Simulation summary

| compound | space group | case | functional | remark | result | experimental value |
|---|---|---|---|---|---|---|
| Ge4 Li3 Rh8 Zn1 | I4/mmm, No. 139 | - | MACE-MPA-0 (machine-learned potential) | - | average volume per atom 13.4 Å³ per atom | - |
| Br4 Pb1 Rb2 | C2/m, No. 12 | - | PET-MAD-S 1.6 (machine-learned potential) | doubtful: it relaxed to a cell whose proportions differ from the given one's by over 8% | formation enthalpy -1.73 eV/atom | - |
| Ga4AlAsP4 | Imm2 | - | DFT-PBEsol | - | directionally averaged hole effective mass (harmonic mean) 0.222 mₑ | - |
| O5 Pr2 S2 Zr2 | I4/mmm, No. 139 | -3% biaxial strain in the (001) plane | PET-OMat-S (machine-learned potential) | - | ΔE vs. the undeformed cell 19.74 meV atom⁻¹; average in-plane stress (tensile positive) -6.044 GPa | - |
| O3 Pb1 Sn1 | P4mm, No. 99 | - | DFT-PBEsol | - | average volume per atom 13.8 Å³ per atom | O3 Pb1 Sn1 (Fd-3m): volume 15.39 Å³/atom (diffraction) |
| La12PdAuIn4 | P-62m | -2.25% biaxial strain in the (0001) plane, other dimensions held | PET-OMat-S (machine-learned potential) | - | ΔE vs. the undeformed cell 8.991 meV atom⁻¹; average in-plane stress (tensile positive) -2.096 GPa | - |
| B3 Fe2 Ir1 | R32, No. 155 | - | PBEsol+SOC | - | density of states within about 0.2 eV of the Fermi energy 0.530 states/eV per atom | - |
| As1 Ca1 Li2 P1 | Fmm2, No. 42 | Fmm2 order | WC | - | computed band gap 0.00 eV | - |